{"formula": "2H-tungsten(IV) sulfide", "sg": "P63/mmc", "xc": "rev-vdW-DF2", "polycrystalline shear modulus in the Voigt-Reuss-Hill approximation [GPa]": 43.12, "VRH-averaged elastic modulus E [GPa]": 104.2, "c11 [GPa]": 242.0, "c12 [GPa]": 52.98, "c13 [GPa]": 10.66, "observed": "WS2 (P63/mmc): Young's modulus = 302.4 GPa (monolayer)"}
{"formula": "Zn6S3SeTe2", "sg": "P3m1", "xc": "Stillinger-Weber (force field)", "polycrystalline shear modulus in the Voigt-Reuss-Hill approximation [GPa]": 35.44, "VRH-averaged elastic modulus E [GPa]": 95.07, "c11 [GPa]": 175.9, "c12 [GPa]": 89.10, "c13 [GPa]": 66.23, "c33 [GPa]": 125.4}
{"formula": "HfPtSe4", "sg": "P2/m", "xc": "PBE+D3(BJ)", "polycrystalline shear modulus in the Voigt-Reuss-Hill approximation [GPa]": 22.62, "VRH-averaged elastic modulus E [GPa]": 56.87, "Voigt-Reuss-Hill Poisson ratio ν_VRH": 0.257}
{"formula": "Mg3Cd5Te8", "sg": "Pm", "xc": "PET-MAD-S 1.6+D3(BJ) (machine-learned potential)", "polycrystalline shear modulus in the Voigt-Reuss-Hill approximation [GPa]": 11.90, "VRH-averaged elastic modulus E [GPa]": 32.39, "total energy with respect to the Amm2 configuration with 54% unlike-atom pairs [meV/atom]": 0.525}
{"formula": "CaCdCl4", "sg": "C2/m", "xc": "PBEsol+D3", "polycrystalline shear modulus in the Voigt-Reuss-Hill approximation [GPa]": 12.88, "VRH-averaged elastic modulus E [GPa]": 33.94}
{"formula": "Zn2SeTe", "sg": "R3m", "xc": "PBEsol", "polycrystalline shear modulus in the Voigt-Reuss-Hill approximation [GPa]": 25.82, "VRH-averaged elastic modulus E [GPa]": 67.22, "c11 [GPa]": 96.28, "c12 [GPa]": 38.71, "c13 [GPa]": 33.64}
{"formula": "Be4Zn4S7Se", "sg": "P3m1", "xc": "PET-OMat-S (machine-learned potential)", "polycrystalline shear modulus in the Voigt-Reuss-Hill approximation [GPa]": 40.12, "VRH-averaged elastic modulus E [GPa]": 102.2, "c11 [GPa]": 125.8, "c12 [GPa]": 48.31, "c13 [GPa]": 40.19, "c33 [GPa]": 171.6}
{"formula": "CaMgNH", "sg": "I-4m2", "xc": "PET-MAD-S 1.6 (machine-learned potential)", "polycrystalline shear modulus in the Voigt-Reuss-Hill approximation [GPa]": 54.53, "VRH-averaged elastic modulus E [GPa]": 130.7, "c11 [GPa]": 146.4, "c12 [GPa]": 68.18, "c13 [GPa]": 31.33, "c33 [GPa]": 111.1}
{"formula": "fcc metallic silver", "xc": "PET-OMAD-S (machine-learned potential)", "polycrystalline shear modulus in the Voigt-Reuss-Hill approximation [GPa]": 40.28, "VRH-averaged elastic modulus E [GPa]": 108.0, "c11 [GPa]": 147.9, "c12 [GPa]": 94.98, "c44 [GPa]": 53.41, "observed": "shear modulus = 28 GPa (approximate), Young's modulus = 75.8 GPa (fcc, average), C11 = 124 GPa (single crystal, 300 K), C12 = 93.4 GPa (single crystal, 293 K), C44 = 46.1 GPa (fcc, 298 K)"}
{"formula": "Hf3TiGe4", "sg": "Cmmm", "xc": "MACE-MPA-0 (machine-learned potential)", "polycrystalline shear modulus in the Voigt-Reuss-Hill approximation [GPa]": 47.37, "VRH-averaged elastic modulus E [GPa]": 122.7, "Voigt-Reuss-Hill Poisson ratio ν_VRH": 0.295, "polycrystalline longitudinal sound velocity [km s⁻¹]": 4.149, "vt (polycrystal) [km s⁻¹]": 2.236, "elastic Debye temperature θD [K]": 277.8}
{"formula": "fcc aluminium", "xc": "EAM (force field)", "polycrystalline shear modulus in the Voigt-Reuss-Hill approximation [GPa]": 25.65, "VRH-averaged elastic modulus E [GPa]": 69.05, "c11 [GPa]": 104.6, "c12 [GPa]": 59.94, "c44 [GPa]": 28.14, "observed": "shear modulus = 26 GPa (bulk), Young's modulus = 70 GPa (bulk), C11 = 106.8 GPa (fcc, single crystal), C12 = 61.3 GPa (cubic, single crystal, 298 K), C44 = 28.2 GPa (fcc, 298 K)"}
{"formula": "NaCl-type stannous sulfide", "xc": "r²SCAN", "polycrystalline shear modulus in the Voigt-Reuss-Hill approximation [GPa]": 33.33, "VRH-averaged elastic modulus E [GPa]": 84.06, "c11 [GPa]": 143.6, "c12 [GPa]": 16.16, "c44 [GPa]": 20.94, "Voigt-Reuss-Hill Poisson ratio ν_VRH": 0.261, "observed": "SnS (Pnma): shear modulus = 23.11 GPa (polycrystal, 97% dense, ultrasonic speeds), Young's modulus = 39.6 GPa (ultrasonic pulse echo), Poisson's ratio = 0.251 (polycrystal, 97% dense, ultrasonic longitudinal and transverse speeds)"}
{"formula": "1T-platinum disulphide", "xc": "r2SCAN+D3(BJ)", "polycrystalline shear modulus in the Voigt-Reuss-Hill approximation [GPa]": 36.51, "VRH-averaged elastic modulus E [GPa]": 88.38, "c11 [GPa]": 215.1, "c12 [GPa]": 63.86, "c13 [GPa]": 27.16}
{"formula": "MgZnBr4", "sg": "Cmmm", "xc": "SevenNet-l3i5 (machine-learned potential)", "remark": "doubtful: the cell is unstable against strain in DFT", "polycrystalline shear modulus in the Voigt-Reuss-Hill approximation [GPa]": 9.87, "VRH-averaged elastic modulus E [GPa]": 25.82}
{"formula": "ThSn2O6", "sg": "P-31m", "xc": "PBEsol", "polycrystalline shear modulus in the Voigt-Reuss-Hill approximation [GPa]": 65.40, "VRH-averaged elastic modulus E [GPa]": 173.5, "highest Gamma-point phonon wavenumber of the calculated cell [cm-1]": 665.8, "Voigt-Reuss-Hill Poisson ratio ν_VRH": 0.327, "polycrystalline longitudinal sound velocity [km s⁻¹]": 5.803, "vt (polycrystal) [km s⁻¹]": 2.946}
{"formula": "SnGe2Si3N8", "sg": "Pm", "xc": "PET-MAD-S 1.6 (machine-learned potential)", "polycrystalline shear modulus in the Voigt-Reuss-Hill approximation [GPa]": 86.68, "VRH-averaged elastic modulus E [GPa]": 222.8, "Voigt-Reuss-Hill Poisson ratio ν_VRH": 0.285, "calculated Vickers hardness (empirical relation) [GPa]": 13.09, "polycrystalline longitudinal sound velocity [km s⁻¹]": 7.925, "vt (polycrystal) [km s⁻¹]": 4.343}
{"formula": "simple cubic elemental selenium", "case": "at 4.5 GPa", "xc": "SevenNet-0 (machine-learned potential)", "polycrystalline shear modulus in the Voigt-Reuss-Hill approximation [GPa]": 7.39, "VRH-averaged elastic modulus E [GPa]": 21.66, "ΔH relative to C2/m [meV/atom]": 15.18, "Voigt-Reuss-Hill Poisson ratio ν_VRH": 0.465, "observed": "Se (amorphous) at ambient pressure: Young's modulus = 10 GPa, Poisson's ratio = 0.323; Se (trigonal gray, P3121) at ambient pressure: shear modulus = 6.6 GPa (polycrystal)"}
{"formula": "Bi6TeSe5", "sg": "P3m1", "xc": "GFN1-xTB (tight binding)", "polycrystalline shear modulus in the Voigt-Reuss-Hill approximation [GPa]": 19.02, "VRH-averaged elastic modulus E [GPa]": 51.39, "c11 [GPa]": 89.20, "c12 [GPa]": 43.81, "c13 [GPa]": 47.31, "c33 [GPa]": 66.71}
{"formula": "cerium hexaboride", "sg": "Pm-3m", "xc": "LDA", "polycrystalline shear modulus in the Voigt-Reuss-Hill approximation [GPa]": 128.2, "VRH-averaged elastic modulus E [GPa]": 313.3, "c11 [GPa]": 523.8, "c12 [GPa]": 19.76, "c44 [GPa]": 78.60, "maximum local spin moment [μB]": 0.507, "observed": "C11 = 473 GPa (CsCl-type), C12 = 16 GPa (CsCl-type), C44 = 81 GPa (experiment of Lüthi et al. 1984), ordered moment = 0.7 μB (CaB6 type, for Ce, 1.3 K)"}
{"formula": "ZnSiN2", "sg": "R3m", "xc": "PET-OMat-S (machine-learned potential)", "polycrystalline shear modulus in the Voigt-Reuss-Hill approximation [GPa]": 91.02, "VRH-averaged elastic modulus E [GPa]": 229.8, "c11 [GPa]": 303.8, "c12 [GPa]": 100.0, "c13 [GPa]": 76.91, "c33 [GPa]": 336.4}
{"formula": "CaPb3Se2S2", "sg": "P4/mmm", "xc": "PBEsol", "polycrystalline shear modulus in the Voigt-Reuss-Hill approximation [GPa]": 30.88, "VRH-averaged elastic modulus E [GPa]": 78.42, "c11 [GPa]": 138.3, "c12 [GPa]": 16.03, "c13 [GPa]": 15.76, "c33 [GPa]": 139.0}
{"formula": "PbSnNCl", "sg": "R3m", "xc": "PET-MAD-S 1.6 (machine-learned potential)", "polycrystalline shear modulus in the Voigt-Reuss-Hill approximation [GPa]": 13.60, "VRH-averaged elastic modulus E [GPa]": 35.89, "c11 [GPa]": 62.41, "c12 [GPa]": 32.55, "c13 [GPa]": 21.21, "c33 [GPa]": 38.36}
{"formula": "L12 Co3Pt", "xc": "EAM (force field)", "polycrystalline shear modulus in the Voigt-Reuss-Hill approximation [GPa]": 54.65, "VRH-averaged elastic modulus E [GPa]": 149.8, "c11 [GPa]": 229.2, "c12 [GPa]": 175.5, "c44 [GPa]": 87.63, "Voigt-Reuss-Hill Poisson ratio ν_VRH": 0.371}
{"formula": "Ti3TaCo8", "sg": "R3m", "xc": "SevenNet-l3i5 (machine-learned potential)", "polycrystalline shear modulus in the Voigt-Reuss-Hill approximation [GPa]": 66.64, "VRH-averaged elastic modulus E [GPa]": 178.8, "c11 [GPa]": 283.0, "c12 [GPa]": 140.1, "c13 [GPa]": 136.6, "c33 [GPa]": 304.5}